Computed values

r2SCAN meta-GGA run on ScZrNi2Pb2(0001) surface (R3m) (remark: on the Sc side of (0001), nearest to Ni) finished: EFS(CH4 dissociation, adjacent fragments, r²SCAN) = -0.51 eV
DFT (PBE) run on BaCuP (P6_3/mmc) finished: crystallographic density Dx = 5.44 g/cm³, energy above the convex hull of competing phases = -71 meV atom⁻¹, E_coh = 3.74 eV/atom, electronic DOS g(EF) = 0.14 per eV per atom
r2SCAN+rVV10 run on CsTaB6O12 (R-3) finished: formation energy from the elements = -2.70 eV/atom
r2SCAN+rVV10 run on Ba3HfTi2O9 (P-3m1) finished: total magnetic moment per atom = 0.00 μB/atom
r2SCAN+D4 run on LaBiO2Te (I4mm) finished: total magnetic moment per atom = 0.00 μB/atom
HSE06 hybrid DFT run on Ca2MgSb2 (Pnma) finished: calculated direct gap Eg^dir = 0.83 eV
r2SCAN meta-GGA run on Cs4Bi5Te10 (R-3m) (remark: the magnetic order is undecided) finished: largest local moment = 0.17 Bohr magnetons, magnetization = 0.01 T, modulus of the electron spin polarization P(EF) = 43 %, energy advantage of parallel spin alignment over the best alternative arrangement = 0.0 meV per magnetic atom
r2SCAN meta-GGA run on SnO2 (C2/m) finished: atomic volume = 12.8 Å³ per atom [experiment: SnO2 (P42/mnm): volume 11.92 Å³/atom (diffraction)]
DFT (PBE) run on Pa3O4N2Cl (R-3m), (0001) surface finished: ionization potential (IP) = 7.71 eV
vdW-DF3-opt2 run on TlBiCl6 (C2/m) finished: crystallographic density Dx = 4.59 g/cm³
VASP (PBE) run on Au overlayer formed on Pd(100) at T = 300 K and F = 0.01 ML s⁻¹ finished: energy barrier for adatom migration on a terrace = 0.601 eV, activation barrier for downward interlayer transport = 0.497 eV, log₁₀(N_isl/cm⁻²) = 12.70, exposed seed fraction at a nominal coverage of 1 ML = 3.50 %, fraction of atoms intermixed into the seed by exchange = 0.0 %
r2SCAN meta-GGA run on LaIrZnSnSi (P4/nmm), (001) surface finished: surface energy per unit area = 1.22 J/m2
DD-r2SCANH run on orthorhombic LiTiO(PO4) finished: calculated E_gap = 6.49 eV
HSE06 hybrid DFT run on LuBi(PO4)2 (I-4m2) finished: calculated direct gap Eg^dir = 6.25 eV
r2SCAN meta-GGA run on B1 LaSe finished: atomic volume = 28.5 Å³ per atom [experiment: volume 27.60 Å³/atom (diffraction)]
r2SCAN meta-GGA run on La3Fe4Si4 (I4/mmm) finished: atomic volume = 19.1 Å³ per atom
r2SCAN meta-GGA run on Ti3Ge3Sb2S(001) surface (P4/nmm) finished: surface energy per unit area = 0.71 J/m2
VASP (RPBE) run on Pt3Ag-coated rhenium (0001) at 180 °C under a strain of −0.5% finished: E_exch with layer 2 (minimum) = 0.95 eV, ν(M–CO) of atop CO = 440 cm^-1, C–O stretching wavenumber of CO adsorbed at a top site = 2048 cm^-1
HSE06 hybrid DFT run on YOCl (R-3m) finished: calculated direct gap Eg^dir = 6.28 eV
Our DFT code (r2SCAN) run on NiSi2 on Si, type B, doped to 3 × 10²⁰ cm⁻³ finished: electron barrier height = 0.683 eV, Fermi-level depth (in the slab's own bands) = 0.00 eV, log10 of the p-type contact resistance-area product = -9.09 Ω cm²
DFT (PBEsol) run on GaInAsSb on InAs at −0.5% strain, cation first finished: barrier strain magnitude = 0.622 %
DFT (PBE) run on CrB-type ZrSi finished: crystallographic density Dx = 5.59 g/cm³, energy above the convex hull of competing phases = -93 meV atom⁻¹, E_coh = 6.32 eV/atom, electronic DOS g(EF) = 0.26 per eV per atom [experiment: ZrSi (phase not stated): density 5.56 g/cm³ (X-ray)]
r2SCAN meta-GGA run on YAlO3(02-21) surface (R-3c) finished: surface energy per unit area = 1.83 J/m2
r2SCAN+rVV10 run on Tl2Cu2GeS4(100) surface (P2/c) finished: E_vac − E_VBM (semilocal DFT) = 3.84 eV, electron affinity (semilocal DFT) = 3.07 eV